We ran DFT-PBE on A15 Nb3Sn and found that its ΔHf is -0.17 eV atom⁻¹. In the lab, NbSn0.3333 (alloy, Pm-3n) shows a formation enthalpy of -21.59 kJ/mol, or -0.1678 eV/atom (298 K, Knudsen effusion mass spectrometry at high temperature).

When Rb3Ta2AsS11 [Cc] is calculated with PBE0, the ΔHf is -0.95 eV atom⁻¹.

When tetragonal Fe2B [I4/mcm] is calculated with DFT-HSE06, the ΔHf is -0.15 eV atom⁻¹. When it is measured, the formation enthalpy is -71.2 kJ/mol (tetragonal).

We ran HSE06, corrected for spin-orbit coupling on beta-GeTe and found that its ΔHf is -0.02 eV atom⁻¹. In the lab, GeTe (R3m) shows a formation enthalpy of -7.8 kcal/mol (298 K).

When GaGd4S9Sb [Aea2, No. 41] is calculated with PBE0, the ΔHf is -1.73 eV atom⁻¹.

When AgZr2 [I4/mmm, No. 139] is calculated with PBE0, the ΔHf is -0.12 eV atom⁻¹.

When CdCsInTe3 [C2/c, No. 15] is calculated with DFT-HSE06, the ΔHf is -0.79 eV atom⁻¹.

We ran HSE06+D3 on GaMo4S8 [F-43m, No. 216] and found that its ΔHf is -0.92 eV atom⁻¹.

When BaSn5 [P6/mmm, No. 191] is calculated with DFT-r2SCAN, the ΔHf is -0.28 eV atom⁻¹.

When NiAs-type PtSn [P63/mmc] is calculated with vdW-DF-cx, the ΔHf is -0.56 eV atom⁻¹. When PtSn (P63/mmc) is measured, the formation enthalpy is -117.2 kJ/mol (298 K, direct calorimetry).

We ran RPBE on Ba2O11Te2V2 [P21/m, No. 11] and found that its ΔHf is -2.06 eV atom⁻¹.

When KSbSe2 [P-1] is calculated with BLYP, the ΔHf is -0.75 eV atom⁻¹.

When FeSi-type OsSi [P213, No. 198] is calculated with HSE06+D3, the ΔHf is -0.61 eV atom⁻¹. As measured, it has a formation enthalpy of -65.2 kJ/mol (298 K).

We ran DFT-r2SCAN on D019 GeMn3 and found that its ΔHf is -0.12 eV atom⁻¹.

When B3HLiNaO8Si [P21/c, No. 14] is calculated with r2SCAN0, the ΔHf is -2.57 eV atom⁻¹.

When Fe2O9Se3 [P63/m, No. 176] is calculated with HSEsol, the ΔHf is -1.15 eV atom⁻¹. Experimentally, Fe2O9Se3 (phase not stated) has a formation enthalpy of -1706.2 kJ/mol, or -1.2631 eV/atom (298 K).